Computed values

Compound & Symmetry & System & Functional & Remark & Result & experiment \\
\hline
orthorhombic Sr$_3$SiO & Imma, no. 74 & under biaxial strain of -0.5% in the (100) plane & HSE06 & - & lattice constant a 7.124 angstrom; unit cell dimension b 10.03 angstrom; c 7.110 angstrom; crystallographic density D$_x$ 4.013 g cm⁻³; ⟨d$_{NN}$⟩ 2.662 angstrom; smallest first-neighbour distance of silicon 3.155 angstrom & - \\
Li4RuO4 & I4/m & - & BEEF-vdW & - & net magnetization 0.32 Bohr magnetons per atom & - \\
La3ZnO & Pm-3m & - & MACE-MPA-0 (machine-learned potential) & without LO-TO splitting & ω$_{max}$(Γ) 256 cm^-1 & - \\
hexagonal CaLa$_2$Ag$_6$ & P6/mmm, no. 191 & - & r2SCAN+SOC & doubtful: it includes the strain energy of another functional's geometry & ΔH$_f$ -0.27 eV per atom & - \\
Pd3Ni3GeSi5 & P4mm & - & SevenNet-l3i5 (machine-learned potential) & doubtful: it relaxed to a cell whose proportions differ from the given one's by over 8% & lowest optical phonon frequency at Γ (imaginary shown as negative) 43.61 cm^-1 & - \\
monoclinic Au$_2$CdSiSe$_3$Te & Cm, no. 8 & - & LMBJ & - & calculated smallest direct gap 0.658 eV & - \\
VZn5Ag2 & I4/mmm & - & PBEsol & - & transverse wave speed c$_T$ in a polycrystalline solid 2.364 km/s; elastic-constant Debye temperature T$_D$ 323.9 K & - \\
tetragonal Ti$_2$Mn$_2$Ni$_2$GaAl & P$\bar{4}$m2, no. 115 & - & PET-OMat-S (machine-learned potential) & - & G$_{VRH}$ 86.68 GPa; Hill Young's modulus E$_H$ 224.2 GPa; C11 301.0 GPa; C12 110.8 GPa; C13 131.0 GPa; C33 282.2 GPa & - \\
monoclinic BiAs$_7$S$_{12}$ & Pm, no. 6 & under biaxial strain of -0.8% in the (010) plane & r2SCAN+D3(BJ) & - & strain energy per atom 0.372 meV per atom; avg. in-plane stress (+ = tension) -0.318 GPa & - \\
β-tin monosulfide & - & +3% biaxial (001) strain at constant perpendicular cell length & SCAN+rVV10 & - & calculated smallest direct gap 0.977 eV & unstrained SnS (orthorhombic puckered-layer (Pmcn), Pnma): smallest direct gap 1.28 eV (300 K, polarized reflection/transmission) \\
cubic Au$_2$CuGa & Fm$\bar{3}$m, no. 225 & lattice fixed to that of Au$_2$CuSn & r2SCAN & - & calculated band gap 0.00 eV & - \\
tetragonal SrCd$_4$Mg & P4/mmm, no. 123 & - & r2SCAN & - & mean atomic volume 24.6 Å3/atom & - \\